CuAlSiO4 (space group I-4) / SevenNet-0+D3(BJ) (machine-learned potential) / elastic constant C11 100.7 GPa / elastic constant C12 90.54 GPa / elastic constant C13 81.24 GPa / elastic constant C33 128.8 GPa / elastic constant C44 41.23 GPa
BaAl2Hf2O8 (space group P-3) / PBEsol / average electron effective mass 0.50 m₀
ZrTe (space group P-6m2) / PET-OMAD-S (machine-learned potential) / atomic volume 23.4 Å^3/atom; vs expt.: volume = 23.68 Å³/atom (diffraction)
Ta2NbMo3 (space group P4/mmm) / PET-OMat-S (machine-learned potential) / atomic volume 16.9 Å^3/atom
ScCN2F (space group Cmcm) / PBEsol / ΘD (elastic) 555.8 K
InB3NP3 (space group Pm), pressure: 9 GPa / r²SCAN / DOS within ~0.2 eV of EF 0.180 states/eV per atom
MoNi9As2 (space group P4/mmm) / MACE-MPA-0 (machine-learned potential) / bulk modulus B0 178 GPa
Ag2HfS2Se (space group C2/m) / PET-OMAD-S (machine-learned potential) / Voigt–Reuss–Hill shear modulus 11.97 GPa / E_VRH 32.26 GPa / polycrystalline Poisson's ratio ν (Hill average) 0.347 / longitudinal sound speed in the polycrystalline material 2.749 km/s / polycrystalline transverse sound velocity 1.331 km/s / ΘD (elastic) 158.9 K
LiZr4TiGe4 (space group P4/m) / SevenNet-l3i5 (machine-learned potential) / atomic volume 18.8 Å^3/atom
La3AuN3 (space group P4/mmm) / vdW-DF-C09 / ΔEf -1.50 eV atom⁻¹
Ti2Se3Te (space group R3m) / r2SCAN+rVV10 / Voigt–Reuss–Hill shear modulus 19.46 GPa / E_VRH 49.56 GPa / elastic constant C11 111.0 GPa / elastic constant C12 40.75 GPa / elastic constant C13 13.12 GPa / elastic constant C33 35.22 GPa
Nb7Ru (space group Im-3m), uniaxial strain ∥ [001]: +3% / PBEsol / atomic volume 17.0 Å^3/atom
Co2Pt (space group P-3m1) / PBEsol+DMFT / largest long-lived d-shell local moment in the paramagnetic state 0.991 μ_B / largest equal-time local magnetic moment of any d shell 1.696 μ_B / ratio of the quasiparticle effective mass to the band mass 2.429
Sn3ZnSe4 (space group R-3m) / mBEEF / DOS within ~0.2 eV of EF 0.063 states/eV per atom
Mn4SnC2As (space group P-6m2) / HSE06 (remark: not the ground state) / magnetization M 1.89 Bohr magnetons per atom
Cd4Se3Te (space group Cm), (100)-plane biaxial strain: -1.2% / HSE06@PBE / calculated Eg^dir 1.066 eV
Mn2Ni3Au3 (space group Pmmm) / MACE-MPA-0 (machine-learned potential) (remark: without LO-TO splitting) / highest-frequency Γ mode without LO–TO splitting 229 cm^-1
Y4Ag2InGa (space group R-3m) / PET-OMat-S (machine-learned potential) / Voigt–Reuss–Hill shear modulus 27.85 GPa / E_VRH 72.71 GPa / elastic constant C11 102.7 GPa / elastic constant C12 47.79 GPa / elastic constant C13 36.23 GPa / elastic constant C33 114.4 GPa
gamma-Ge3N4 (space group Fd-3m), (110)-plane biaxial strain: -2.4% / r2SCAN50 / calculated energy band gap 6.14 eV
In4Ga2P5As (space group P3m1) / PBEsol0 / calculated Eg^dir 1.526 eV
CuGeOS (space group P4/nmm) / vdW-DF3-opt2 / DOS within ~0.2 eV of EF 0.351 states/eV per atom
Cd5Be3S7Te (space group Cm) / GW (G0W0 from r2SCAN) / calculated energy band gap 2.60 eV
MgGa2Se4 (space group P-42m) / HSE06 (remark: doubtful) / reciprocal of the direction-averaged inverse hole effective mass 0.769 m₀
Li2PtIn (space group F-43m) / PET-OMat-S (machine-learned potential) / atomic volume 16.2 Å^3/atom
Sn3Pb3C4Ge2 (space group Pmm2), -3% uniaxial strain along [100] / TASK / DOS within ~0.4 eV of EF 0.126 states/eV per atom
Cu3Sb (space group Pm-3m) / MS-PBEl / atomic volume 14.3 Å^3/atom
Al2F3 (space group C2/m), in the unit cell of In2F3 / AM05 / calculated Eg^dir 1.716 eV
C5H10F6N2O4Se2 (space group P21/c), in the unit cell of C5H10F6N2O4S2 / r2SCAN+D3(BJ) / calculated Eg^dir 4.983 eV
CaInCl3 (space group R3m) / G0W0+BSE / binding energy of the lowest zero-momentum exciton 0.659 eV / lowest bright exciton energy 5.459 eV / refractive index at 589 nm including excitonic effects 1.872
Cu2HgGeS3Se (space group Cm) / r²SCAN (remark: doubtful: the gap is so narrow that the bands may be inverted) / average electron effective mass 0.06 m₀
TaNbCN (space group Cm) / r²SCAN / atomic volume 11.1 Å^3/atom
CdBi2S4 (space group R-3m) / LDA (remark: without LO-TO splitting) / highest-frequency Γ mode without LO–TO splitting 278 cm^-1